Calculations on TiSn3O8 (space group P2) with PBEsol yield a theoretical direct gap E$_g$,dir of 2.461 eV.
With vdW-DF-cx, we obtain for S$_{10}$Ta$_3$V (space group P4mm, tetragonal) (external pressure of 2 GPa) a DOS near E$_F$ (about ±0.4 eV) of 0.497 states/eV per atom and a spin polarization near E$_F$ of 9.03 %.
With MACE-MPA-0 (machine-learned potential), we obtain for AsIn$_2$N (space group R3m, rhombohedral) (uniaxially strained by -2% along [0001]) a strain energy of 2.738 meV atom⁻¹ and a tension-positive uniaxial stress of -1.922 GPa.
Calculations on Cu$_4$HfS$_4$ (space group I$\bar{4}$2m, tetragonal) with PBEsol (remark: doubtful: it includes the strain energy of another functional's geometry) yield an E$_{form}$ of -0.6 eV atom⁻¹.
Calculations on NaCl-type scandium arsenide with PBEsol (remark: without LO-TO splitting) yield a highest optical phonon frequency at Γ of 249 cm-1.
With HSE06@PBE, we obtain for Ge$_5$Si$_4$Sn (space group Cm, monoclinic) (uniaxially strained by -2% along [001]) a theoretical direct gap E$_g$,dir of 1.119 eV.
With GW (G₀W₀@PBE), we obtain for SrO (strontia) (space group P6$_3$/mmc, hexagonal) (initial space group P63/mmc) a theoretical direct gap E$_g$,dir of 4.152 eV. In experiments on SrO (NaCl type, Fm-3m), the smallest direct gap is 5.79 eV (single crystal, 2 K, direct gap at X point).
With PBEsol, we obtain for BaTe$_2$ (barium ditelluride) (space group I4/mcm, tetragonal) (biaxially strained by +1% in the (001) plane) (remark: without LO-TO splitting) a highest optical phonon frequency at Γ of 172 cm-1.
With PBEsol, we obtain for a two-dimensional (2D) nanosheet of VOCl (vanadium(III) oxide chloride) an E$_{vac}$ − E$_F$ of 5.2 eV.
Calculations on SrZn2Sb2 (space group P-3m1) with PBEsol+D3(BJ) yield a DOS near E$_F$ (about ±0.2 eV) of 0.038 states/eV per atom.
With PBE, we obtain for O$_5$VW (space group I4mm, tetragonal) an average volume per atom of 17 Å3/atom.
Calculations on BiFeO$_6$PbTi (space group Imm2, orthorhombic) (biaxially strained by +1% in the (001) plane) with r²SCAN yield a conduction-band effective mass of 1.49 m_e.
With PBEsol, we obtain for matlockite-type ClFSr (space group P4/nmm, tetragonal) (biaxially strained by -1.2% in the (001) plane) a strain perpendicular to the (001) plane of 1.325 %.
Calculations on FeNi$_3$PdPt$_3$ (space group P$\bar{4}$m2, tetragonal) with PBEsol (remark: doubtful: it includes the strain energy of another functional's geometry) yield an E$_{form}$ of -0.1 eV atom⁻¹.
Calculations on a two-dimensional (2D) nanosheet of AgBP$_2$S$_6$ with r2SCAN+rVV10 yield an electron affinity χ of 4.4 eV.
With PBE+D3(BJ), we obtain for S$_7$SeSn$_3$Zr (space group P3m1, trigonal) a hole effective mass (harmonic mean over directions) of 0.306 m_e.
Calculations on Cl$_6$GeK$_2$Sn (space group Pm, monoclinic) (biaxially strained by +0.75% in the (100) plane) with LAK yield a conduction-band effective mass of 2.34 m_e.
Calculations on Nb$_2$Si$_4$TiZr (space group Pmm2, orthorhombic) with revTPSS yield a DOS near E$_F$ (about ±0.2 eV) of 0.496 states/eV per atom.
With PBEsol, we obtain for AgCuIn (space group I4mm, tetragonal) a DOS near E$_F$ (about ±0.2 eV) of 0.249 states/eV per atom and a ⟨v$_F$⟩ of 11.84 10⁵ m/s.
Calculations on K2ZnC2O6 (space group R-3m) with MACE-MPA-0 (machine-learned potential) yield a lowest q = 0 optical phonon frequency ν$_{opt}$ (minus sign if imaginary) of 46.22 cm-1.
With PBE+D3, we obtain for zinc-blende mercuric telluride (external pressure of 1 GPa) an average volume per atom of 35 Å3/atom. Measurements on HgTe (F-43m) at ambient pressure find a volume of 34.01 Å³/atom (diffraction).
Calculations on HfSe$_4$Zr (space group Cmmm, orthorhombic) with PET-MAD-S 1.6 (machine-learned potential) yield an E$_{form}$ of -1.4 eV atom⁻¹.
Calculations on wurtzite gallium antimonide (space group P6$_3$mc, hexagonal) with PET-OMat-S+D3(BJ) (machine-learned potential) (remark: without LO-TO splitting) yield a highest optical phonon frequency at Γ of 221 cm-1. As measured, GaSb (zinc blende, F-43m) has a highest zone-centre phonon of 225.6 cm⁻¹ (Raman scattering).
Calculations on GeSiTa (space group I4mm, tetragonal) (with the lattice vectors of WGeSi) with PBE yield a ⟨d$_{NN}$⟩ of 2.672 angstrom and a ⟨d⟩ from the Ta site to its 10 NNs of 2.687 angstrom.